DFT results

Task: estimate the PBE0-1/3 result for AlB2P3 (P3m1).
Answer: calculated band gap Eg 2.04 eV

Q: What does r2SCAN give for cubic Al3Ti (biaxial ε∥ = +1%, (001) plane)?
A: The calculated band gap Eg is 0.00 eV.
In the lab, unstrained Al3Ti (phase not stated) shows a band gap of 0 eV (metallic, no gap).

Q: What does r2SCAN+rVV10 give for MgBiSbF12 (P1)?
A: The calculated band gap Eg is 3.52 eV.

Q: What does r2SCAN give for CsISO2 (Cm)?
A: The calculated band gap Eg is 2.91 eV.

Task: estimate the SCAN+rVV10 result for ZrBi2SrO6 (R-3).
Answer: calculated band gap Eg 2.74 eV

Task: estimate the HSE06 result for AgV3 (Cmmm).
Answer: calculated band gap Eg 0.00 eV

Q: What does HSE06 give for Li3H3I2ClBr3 (Cm) (+1% biaxial strain in (001), no Poisson relaxation)?
A: The calculated band gap Eg is 5.16 eV.

Q: What does TM give for scheelite NbLaO4 (biaxial ε∥ = -0.8%, (001) plane)?
A: The calculated band gap Eg is 4.28 eV.
Measurements on unstrained NbLaO4 (monoclinic fergusonite, C2/c) find a band gap of 4.35 eV (powder, UV-vis diffuse reflectance).

Q: What does HSE06 give for SnPt2Co (P4/mmm) (with the lattice vectors of RhPt2Sn)?
A: The calculated band gap Eg is 0.00 eV.

Task: estimate the HSE12s result for CdPb2S2Se (P-3m1) (at 3 GPa).
Answer: calculated band gap Eg 0.99 eV

Task: estimate the HSE06 result for Sc2NiO (R3m).
Answer: calculated band gap Eg 0.00 eV

Task: estimate the HISS+SOC result for SrAg4In (F-43m) (on the lattice of SrPt4In).
Answer: calculated band gap Eg 0.00 eV

Q: What does optB88-vdW give for SiW (P4/nmm)?
A: The calculated band gap Eg is 0.00 eV.

Task: estimate the HSE06 result for Sr2CN2BrI (Cm).
Answer: calculated band gap Eg 5.09 eV

Q: What does HSE06 give for LiNaRb3I5 (Imm2)?
A: The calculated band gap Eg is 4.45 eV.

Q: What does HSE06 give for Zn2Mg2S3Te (R3m)?
A: The calculated band gap Eg is 1.24 eV.

Q: What does CAM-B3LYP+SOC give for Cd2HgZnS3Se (Pm)?
A: The calculated band gap Eg is 4.00 eV.

Q: What does rVV10 give for Ge3Ga3Sb3SeS2 (P31m)?
A: The calculated band gap Eg is 0.27 eV.

Q: What does r2SCAN0 give for SnCd3S2Te2 (P3m1) (at 6 GPa)?
A: The calculated band gap Eg is 1.55 eV.

Q: What does HLE17 give for Si3GeSn2 (I-4m2) (+3% biaxial strain in (001), no Poisson relaxation)?
A: The calculated band gap Eg is 0.00 eV.

Q: What does TASK give for InAl2As2P (Cm)?
A: The calculated band gap Eg is 1.92 eV.

Task: estimate the HSE06 result for CuNi2Co (R-3m).
Answer: calculated band gap Eg 0.00 eV

Task: estimate the DD-RSH-CAM result for Lu2ZnO4 (Fd-3m).
Answer: calculated band gap Eg 5.90 eV

Task: estimate the PBEsol result for BSi2P (I-42d) (at 4 GPa).
Answer: calculated band gap Eg 0.16 eV

Task: estimate the mBJ result for PtSrO3 (Imma) (biaxial ε∥ = -1%, (100) plane).
Answer: calculated band gap Eg 0.71 eV

Task: estimate the HSEsol result for ScSb (P6_3/mmc) (at 1 GPa).
Answer: calculated band gap Eg 0.00 eV

Q: What does HSE06 give for Al2GaIn3Sb6 (Pmm2)?
A: The calculated band gap Eg is 0.87 eV.

Task: estimate the PBEsol result for MoP (P-6m2) (biaxial ε∥ = +1.5%, (11-20) plane).
Answer: calculated band gap Eg 0.00 eV
Experimentally, unstrained MoP (P-6m2) has a band gap of 0 eV (a metal, no gap).

Task: estimate the HSE06 result for SrGeTeO6 (P312).
Answer: calculated band gap Eg 5.10 eV

Task: estimate the evGW@r2SCAN result for AlSiTe3 (C2/m) (biaxial ε∥ = +1.5%, (001) plane).
Answer: calculated band gap Eg 1.90 eV

Task: estimate the r2SCAN result for VZr3N4 (Pmm2).
Answer: calculated band gap Eg 0.00 eV

Task: estimate the B1WC result for Ca2MgSbAs (Cmc21).
Answer: calculated band gap Eg 1.31 eV